Computed values

Ca3 S1 Se2 (Pm) / PET-OMAD-S (machine-learned potential) / formation energy: -1.9 eV per atom
Co3 Ni1 Si6 V2 (R3m) / mBEEF (remark: doubtful: it includes the strain energy of another functional's geometry) / formation energy: -0.3 eV per atom
Co1 Sc4 (I4/m) / DFT-r2SCAN / formation energy: -0.1 eV per atom
Hf4 Pd1 Pt3 (Pm) / rMS-RPBEl / formation energy: -1.1 eV per atom
Bi1 In1 Se2 (R3m), R3m-type order, 55% pairs of dissimilar atoms / DFT-PBEsol / formation energy: -0.3 eV per atom
Sb1 Se2 Sn1 (P2₁/m) / DFT-PBEsol / formation energy: -0.3 eV per atom
Ba1 Si1 Te3 (C2/m) / DFT-PBEsol / formation energy: -0.7 eV per atom
sudovikovite (platinum diselenide) / rev-vdW-DF2 / formation energy: -0.4 eV per atom
Cl1 Cs1 F1 (I4/mmm) / SevenNet-0 (machine-learned potential) / formation energy: -1.8 eV per atom
HfIrNiSi2 (Cccm) / SevenNet-l3i5 (machine-learned potential) / formation energy: -0.8 eV per atom
KNaNb2Se6 (Pmm2) / AM05 (remark: doubtful: it includes the strain energy of another functional's geometry) / formation energy: -0.7 eV per atom
Be1 Pb1 S4 Zn2 (P3m1) / DFT-r2SCAN / formation energy: -0.8 eV per atom
Ag2 In1 La4 Rh1 (R3̄m) / GAM (remark: doubtful: it includes the strain energy of another functional's geometry) / formation energy: -0.3 eV per atom
molybdenum diselenide (MoSe₂) (C2/m) / DFT-HSE06 (remark: doubtful: it includes the strain energy of another functional's geometry) / formation energy: -0.6 eV per atom [experimental value: MoSe2 (P63/mmc): formation enthalpy -234.2 kJ/mol, or -0.8091 eV/atom (powder, 298.15 K, fluorine-combustion calorimetry)]
In2 Ni1 O6 Sn1 (R3) / DFT-HSE06 / formation energy: -1.6 eV per atom
Li2 S4 Sn1 Zn1 (P4̄2c) / WC (remark: doubtful: it includes the strain energy of another functional's geometry) / formation energy: -0.9 eV per atom